First-principles data

Nb$_{3}$Hf$_{2}$ (Fmmm, No. 69) / DFT (PBEsol) / mean density of states in a window of roughly ±0.2 eV centred on E$_{F}$: 1.580 states/eV per atom
zinc-blende FeN (F-43m), (110) surface, 7.5 Å film / revPBE (remark: doubtful) / mean density of states in a window of roughly ±0.2 eV centred on E$_{F}$: 0.623 states/eV per atom
PtRh(10$\bar{1}$0) slab (R$\bar{3}$m, No. 166), film thickness 3.9 Å / DFT (PBE) / mean density of states in a window of roughly ±0.2 eV centred on E$_{F}$: 1.915 states/eV per atom
NbS2 (P63/mmc) / DFT-LDA / mean density of states in a window of roughly ±0.2 eV centred on E$_{F}$: 0.852 states/eV per atom
Nb4C3 (R-3m) / DFT (PBEsol) / mean density of states in a window of roughly ±0.2 eV centred on E$_{F}$: 0.388 states/eV per atom
L10 FeNi(1 1 0) slab, film thickness 5.3 Å / DFT (PBEsol) (remark: doubtful: the k-mesh, or the interpolation on it, may be too coarse) / mean density of states in a window of roughly ±0.2 eV centred on E$_{F}$: 1.012 states/eV per atom / spin polarisation of the electronic states near the Fermi level: -66.98 %
Mo$_{2}$Ta$_{2}$HfC$_{5}$ (C2/m, No. 12) / DFT (PBE) (remark: doubtful) / mean density of states in a window of roughly ±0.2 eV centred on E$_{F}$: 0.284 states/eV per atom
MnLaSi$_{2}$ (Cmcm, No. 63) / BLYP / mean density of states in a window of roughly ±0.2 eV centred on E$_{F}$: 0.460 states/eV per atom / spin polarisation of the electronic states near the Fermi level: -18.40 % / maximum local spin moment: 1.805 Bohr magnetons; vs lab value: ordered moment 2.07 μB (for Mn, 2 K, neutron powder diffraction)
ReMoS$_{3}$Se (Pm, No. 6), ultrathin sheet, 2 ML / r2SCAN+D3(BJ) / mean density of states in a window of roughly ±0.2 eV centred on E$_{F}$: 0.508 states/eV per atom
PdTiSi$_{2}$ (P2$_{1}$/m, No. 11) / rev-vdW-DF2 / mean density of states in a window of roughly ±0.2 eV centred on E$_{F}$: 0.334 states/eV per atom
NbSeTe (P$\bar{3}$m1, No. 164), ultrathin sheet, 3 ML / PBE+rVV10L / mean density of states in a window of roughly ±0.2 eV centred on E$_{F}$: 1.006 states/eV per atom
Ta$_{2}$Si(1 0 1) slab (I4/mcm, No. 140), film thickness 7.9 Å / DFT (r2SCAN) / mean density of states in a window of roughly ±0.2 eV centred on E$_{F}$: 0.730 states/eV per atom